Simulation summary

| Compound | Symmetry | Case | Theory | Remark | Result | experimental value |
|---|---|---|---|---|---|---|
| argutite (GeO2) | - | - | GGA-PBEsol | without LO-TO splitting | highest Γ-point phonon frequency 817 1/cm | highest zone-centre phonon 873 cm⁻¹ (rutile-type, 300 K, micro-Raman spectroscopy) |
| rhombohedral Cd2SSe | R-3m | under biaxial strain of -1.6% in the (0001) plane | GGA-PBE | - | unit cell dimension a 3.911 Å; c 19.79 Å; calculated density 6.383 g cm⁻³; average nearest-neighbor distance 2.778 Å; shortest Se–neighbor distance in the first coordination shell 2.834 Å; largest Se–ligand distance in the first coordination shell 2.834 Å | - |
| SnSSe | - | two-dimensional (2D) nanosheet | WC | - | EA 5.3 eV | - |
| rock-salt InN | Fm-3m | on the lattice of ScN | MACE-MPA-0 (machine-learned potential) | - | Hill-averaged shear modulus GH 139.1 GPa; VRH Young's modulus 364.6 GPa; elastic stiffness coefficient c11 524.5 GPa; elastic stiffness coefficient c12 218.9 GPa; elastic stiffness coefficient c44 130.7 GPa; Poisson's ratio (Hill) 0.311 | - |